First-principles data

Calculations on LuN<sub>3</sub>W [C2/c] with r2SCAN meta-GGA yield a ΔH<sub>f</sub> of -1.18 eV per atom.
Calculations on a neutral zinc vacancy defect in CdMgTe<sub>4</sub>Zn<sub>2</sub> [I-42m] (Zn-rich limit) with r²SCAN+rVV10 yield a formation energy E<sub>f</sub> of 2.91 eV.
Calculations on the (010) face of D0a NbPt<sub>3</sub> with r2SCAN meta-GGA yield a specific surface energy of 1.95 J/m².
With r²SCAN+U+rVV10, we obtain for Sr2MnSi2O7 [P-421m] a mass per unit volume of 3.91 g/cm^3 and a ΔE vs. competing phases of -14 meV atom⁻¹.
With r2SCAN meta-GGA, we obtain for triclinic AgSi29N40(001) [P1] a specific surface energy of 2.06 J/m².
Calculations on N<sub>2</sub>TiZr<sub>2</sub> [Immm] with r2SCAN meta-GGA yield a net magnetization of 0.00 μ_B/atom.
With learned potential, on a structure that it relaxed and DFT didn't, we obtain for the (011) face of As<sub>2</sub>MoV [Pmc2<sub>1</sub>] (slab: large) an E<sub>ads</sub> of H<sub>2</sub>O (MLIP energy and geometry, no DFT relaxation) of -0.92 eV, an E<sub>ads</sub> of NH<sub>3</sub> (MLIP energy and geometry, no DFT relaxation) of -1.28 eV and a ΔE<sub>ads</sub>(H<sub>2</sub>O) − ΔE<sub>ads</sub>(NH<sub>3</sub>) predicted by a machine-learning force field (MLFF) on a structure relaxed by the MLFF rather than DFT of 0.361 eV.
With r2SCAN meta-GGA, we obtain for the (01-12) surface of BaHgO2 [R-3m] an ionization potential of 4.57 eV.
Calculations on Bi17Sc6O33(BO3) [P1] with r²SCANh yield a theoretical smallest direct band-gap energy E<sub>g</sub>,dir of 3.51 eV, a bandgap calculated with spin–orbit coupling (SOC) of 3.22 eV and a mass per unit volume of 7.68 g/cm^3.
Calculations on Sc6NiSb2 [P-62m] with r2SCAN meta-GGA yield a maximum local moment m<sub>max</sub> of 0.44 μ_B, a volume magnetization μ<sub>0M</sub> of 0.25 T, an absolute spin polarisation at the Fermi level of 32 % and an E(lowest non-FM order) − E(FM) of 10.7 meV per magnetic atom.
With r2SCAN meta-GGA, we obtain for AgGaS<sub>3</sub>Zn [Cm] a mass per unit volume of 4.49 g/cm^3, a ΔE vs. competing phases of 22 meV atom⁻¹ and an atomisation energy per atom of 3.39 eV per atom.
With HSE06 hybrid DFT, we obtain for C<sub>4</sub>F<sub>12</sub>S<sub>2</sub> [P2<sub>1</sub>/c] a theoretical smallest direct band-gap energy E<sub>g</sub>,dir of 5.76 eV.
Calculations on LiO<sub>2</sub>Sc [I4<sub>1</sub>/amd] with r2SCAN meta-GGA yield a mass per unit volume of 3.44 g/cm^3, a ΔE vs. competing phases of -67 meV atom⁻¹ and an atomisation energy per atom of 6.07 eV per atom.
With r²SCAN+rVV10, we obtain for orthorhombic Er6CoTe2 [Amm2] (remark: 4f moments left out; the magnetic order is undecided) a maximum local moment m<sub>max</sub> of 0.95 μ_B, a volume magnetization μ<sub>0M</sub> of 0.00 T, an absolute spin polarisation at the Fermi level of 0.00 % and an E(lowest non-FM order) − E(FM) of -3 meV per magnetic atom.
With r²SCAN+rVV10, we obtain for the (111) face of GeTh<sub>2</sub> [I4/mcm] a vacuum work function of 3.31 eV.
With r2SCAN meta-GGA, we obtain for MnO<sub>48</sub>Sc<sub>23</sub>Y<sub>8</sub> [P1] a ΔH<sub>f</sub> of -3.77 eV per atom.
With r2SCAN meta-GGA, we obtain for the (010) face of C<sub>5</sub>HfZr<sub>5</sub> [C2/m] a vacuum work function of 3.53 eV.
Calculations on Ag<sub>2</sub>O<sub>4</sub>SiZn [Pc] with r2SCAN meta-GGA yield a ΔH<sub>f</sub> of -1.60 eV per atom.
Calculations on Ba<sub>2</sub>Ni<sub>2</sub>Zn [R-3m] with r2SCAN meta-GGA yield a ΔH<sub>f</sub> of -0.11 eV per atom.
Calculations on CN<sub>4</sub>Zr<sub>5</sub> [R-3m] (temperature: 1600) with PET-MAD, by classical dynamics at 300 K yield a linear CTE at room temperature (MD, universal potential) of 8.4 ×10⁻⁶ K⁻¹.
With r²SCAN+rVV10, we obtain for AlSc<sub>2</sub>Si [Amm2] a net magnetization of 0.00 μ_B/atom.
Calculations on SnTe<sub>2</sub> [P-3m1] with rev-vdW-DF2 yield an atomic volume of 31.3 A^3/atom.
Calculations on Mo<sub>2</sub>RhTi<sub>8</sub> [C2/m] with r2SCAN meta-GGA yield a net magnetization of 0.00 μ_B/atom.
Calculations on Mg2HgSe3 [Cc] with r2SCAN meta-GGA yield an atomic volume of 27.3 A^3/atom.
Calculations on CaIrSn [Pnma] with r2SCAN meta-GGA yield a bulk modulus K of 98 GPa.
With r²SCAN+U, we obtain for GdCuW2O8 [P-1] an atomic volume of 12.6 A^3/atom. In experiments on it, the volume is 12.63 Å³/atom (diffraction).
With a search for hops corrected in HSE06 (with a learned potential, which alone relaxed some or all structures), we obtain for NiO<sub>4</sub>Sb<sub>2</sub> [P4<sub>2</sub>/mbc] (remark: here with no correction for the supercell's size) a HSE06 diffusion barrier for interstitial copper along the most favourable path of 0.343 eV.
Calculations on L12 ZrIr3 [Pm-3m] with r2SCAN meta-GGA yield an atomic volume of 15.5 A^3/atom. When it is measured, the volume is 15.33 Å³/atom (diffraction).
Calculations on BaZn(BO3)F [P-6] with DD-RSH-CAM yield a theoretical DD-RSH-CAM band gap of 7.78 eV. Experiment gives it an optical gap of 5.56 eV (UV cut-off).
With HSE06, as a correction to r²SCAN+rVV10, we obtain for the (01-11) surface of Dy2O2S [P-3m1] (remark: 4f levels left out) an ionization energy of the lowest-energy surface (HSE06) of 6.03 eV and an electron affinity χ calculated with HSE06 of 1.94 eV.
Calculations on the (100) face of Pt<sub>4</sub>Si<sub>4</sub>Y<sub>3</sub> [Immm] with r2SCAN meta-GGA yield a specific surface energy of 1.51 J/m².
Calculations on Nb<sub>7</sub>Zr [R-3m] with r2SCAN meta-GGA yield a theoretical band gap of 0.00 eV.